Simulation summary

compound, space group, measured, method, volume [A^3/atom]
perovskite KZnF3, Pm-3m, volume = 13.29 Å³/atom (diffraction), revTPSS, 13.6